{"compound": "Cd2Hg4S3Se3", "space_group": "Cm", "method": "DFT-LDA", "volume [Å³ per atom]": 25.9}
{"compound": "scandium bismuth oxide (Sc6BiO12)", "space_group": "R-3", "method": "MACE-MPA-0 (machine-learned potential)", "volume [Å³ per atom]": 12.2}
{"compound": "tetragonal strontium hafnate", "method": "DFT (r2SCAN)", "volume [Å³ per atom]": 13.6}
{"compound": "BaSrYTaO6", "space_group": "I-4", "method": "hybrid DFT (HSE06)", "volume [Å³ per atom]": 14.5}
{"compound": "potassium barium bismuth oxide (KBa2BiO5)", "space_group": "Immm", "method": "r2SCAN+D4", "volume [Å³ per atom]": 18.7}
{"compound": "CsSrBr3 (cesium strontium bromide)", "space_group": "R-3", "method": "DFT (r2SCAN)", "volume [Å³ per atom]": 45.1}
{"compound": "potassium ruthenium oxide (KRuO3)", "space_group": "R-3m", "method": "PET-OMat-S (machine-learned potential)", "volume [Å³ per atom]": 14.9}
{"compound": "intermetallic RuPtNi3Al5", "space_group": "P4mm", "method": "DFT (PBEsol)", "volume [Å³ per atom]": 12.6}
{"compound": "hafnium titanium antimonide (HfTi2Sb)", "space_group": "Cmcm", "method": "DFT (r2SCAN)", "volume [Å³ per atom]": 19.5}
{"compound": "intermetallic NbMoCo5Al", "space_group": "Amm2", "method": "hybrid DFT (HSE06)", "volume [Å³ per atom]": 11.8}
{"compound": "intermetallic Pt8ZnIn5Ga2", "space_group": "Amm2", "method": "DFT (PBEsol)", "volume [Å³ per atom]": 16.4}
{"compound": "Pb4ZnSnHg2Te8", "space_group": "C2/m", "method": "DFT (PBEsol)", "volume [Å³ per atom]": 30.1}
{"compound": "Sn2GeZnO4", "space_group": "Pm", "method": "r2SCAN+rVV10", "volume [Å³ per atom]": 16.9}
{"compound": "intermetallic VCu2", "space_group": "P6/mmm", "method": "SevenNet-0 (machine-learned potential)", "volume [Å³ per atom]": 12.2}
{"compound": "intermetallic YRhCd4", "space_group": "F-43m", "method": "DFT-LDA", "volume [Å³ per atom]": 18.9}
{"compound": "zirconium gallium oxide (Zr6GaO)", "space_group": "R-3", "method": "BEEF-vdW", "volume [Å³ per atom]": 19.9}
{"compound": "BeZn3Se3S", "space_group": "R3m", "method": "hybrid DFT (HSE06)", "volume [Å³ per atom]": 20.7}
{"compound": "CSiGe2", "space_group": "Pmn21", "method": "MACE-MPA-0 (machine-learned potential)", "remark": "doubtful: it relaxed to a cell whose proportions differ from the given one's by over 8%", "volume [Å³ per atom]": 16.1}
{"compound": "strontium magnesium chromium nitride (SrMg2CrN4)", "space_group": "Pmn21", "method": "DFT (r2SCAN)", "volume [Å³ per atom]": 13.6}
{"compound": "intermetallic Ta2Ru3Al", "space_group": "P4/mmm", "method": "PET-MAD-S 1.6 (machine-learned potential)", "volume [Å³ per atom]": 15.0}
{"compound": "intermetallic BaMg5Au2", "space_group": "Immm", "method": "PET-OMAD-S (machine-learned potential)", "volume [Å³ per atom]": 24.1}
{"compound": "strontium magnesium selenide (SrMgSe2)", "space_group": "R-3m", "method": "hybrid DFT (HSE06)", "volume [Å³ per atom]": 25.3}
{"compound": "KLaYMnO5", "space_group": "Imm2", "method": "HISS", "volume [Å³ per atom]": 14.2}
{"compound": "magnesium cadmium telluride (MgCdTe2)", "space_group": "Fdd2", "method": "DFT (r2SCAN)", "volume [Å³ per atom]": 34.5}
{"compound": "intermetallic Ta2NbMo5", "space_group": "I4/mmm", "method": "SevenNet-l3i5 (machine-learned potential)", "volume [Å³ per atom]": 16.7}
{"compound": "Ge3C", "space_group": "R-3m", "method": "r2SCAN+D3(BJ)-ATM", "volume [Å³ per atom]": 17.1}
{"compound": "intermetallic Zr5GaCdIn", "space_group": "Ima2", "method": "DFT (r2SCAN)", "volume [Å³ per atom]": 21.6}
{"compound": "Zr2Co2Sn", "space_group": "Cmmm", "method": "DFT (PBEsol)", "volume [Å³ per atom]": 17.0}
{"compound": "Li2CO3 (lithium carbonate)", "space_group": "P63/mmc", "method": "DFT (PBEsol)", "volume [Å³ per atom]": 9.5, "lab value": "Li2CO3 (C2/c): volume = 9.73 Å³/atom (diffraction)"}
{"compound": "Ti2Ni2GeSi", "space_group": "Pmc21", "method": "SevenNet-l3i5 (machine-learned potential)", "volume [Å³ per atom]": 13.6}
{"compound": "Sr4Pt2Cd6AlGa7", "space_group": "I-42m", "method": "hybrid DFT (HSE06)", "volume [Å³ per atom]": 23.1}
{"compound": "Ba2Ca2ZnCd", "space_group": "Pm", "method": "PET-OMAD-S (machine-learned potential)", "volume [Å³ per atom]": 37.9}